HSE06@PBE gives Cd3HgZnSe5 (Cm) a calculated band gap of 1.1 eV.
LDA gives an As1 Ga1 In1 N1(11-20) slab (P3m1, No. 156) (slab thickness = 7.6 Å) a valence band maximum below the vacuum level of 5.3 eV.
PBEsol predicts that a neutral tellurium-site vacancy (V_Te) (site 1 of 3) in zinc telluride (P6_3mc, No. 186) (36-atom host supercell, Te-rich regime) has a defect formation energy of 3.0 eV.
MACE-MPA-0 (machine-learned potential) predicts that Ba2 Ca1 Ge4 O12 Pb1 (I4/mmm, No. 139) has a G_VRH of 94.43 GPa, a VRH Young's modulus of 236.2 GPa, a frequency of the highest optical mode at Γ in the computed cell of 690.6 cm-1 and a formation energy referenced to the P4/mmm phases of BaCaGe2O6 and BaPbGe2O6 of 2.786 meV per atom.
r2SCAN+rVV10 predicts that a substitutional bismuth impurity at the molybdenum site (Bi_Mo) (site 1 of 4) in Mo4 S1 Se1 Te6 (Pm, No. 6) (substitution level 1/8) (remark: doubtful: it includes the strain energy of another functional's geometry) has a substitution energy E_sub of 3.6 eV.
MACE-MPA-0+D3(BJ) (machine-learned potential) predicts that a sheet of Li2ReCl6 (R-3) (1 layer) has an energy of cleavage of 0.2 J m-2.
MACE-MPA-0 (machine-learned potential) predicts that a C3 Nb2 Ta1(001) slab (I4/mmm, No. 139) (slab thickness = 20.2 Å) has an E_surf of 1.7 J m-2.
PET-OMat-S (machine-learned potential) gives N5 Nb2 Ti3 (Immm, No. 71) a lowest zone-center optical phonon frequency (negative if imaginary) of 41.97 cm-1.
MACE-MPA-0 (machine-learned potential) predicts that Al3 Cu1 Ti1 (P3m1, No. 156) has a volume per atom of 16 Å3/atom.
PBE+D3 gives a 2D sheet of Hg1 Se2 Sn1 (Cm, No. 8) (2 ML) a hole effective mass (harmonic mean over directions) of 1.574 m₀.
r2SCAN predicts that a neutral tellurium-site vacancy (V_Te) (site 4 of 4) in Ge4 Se1 Sn1 Te4 (Cm, No. 8) (relative to the pure elements, supercell of 30 atoms) (remark: doubtful: it includes the strain energy of another functional's geometry) has a defect formation energy of 2.4 eV.
LDA predicts that 3R-molybdenum diselenide (at a (0001) biaxial strain of -0.75%) has a calculated largest Eg near the Fermi energy of 0.710 eV and a calculated HOMO-LUMO gap of 0.710 eV. Measurements on MoSe2 (R3m) find an optical gap of 1.54 eV (nanostructure, 1 layer, photoluminescence).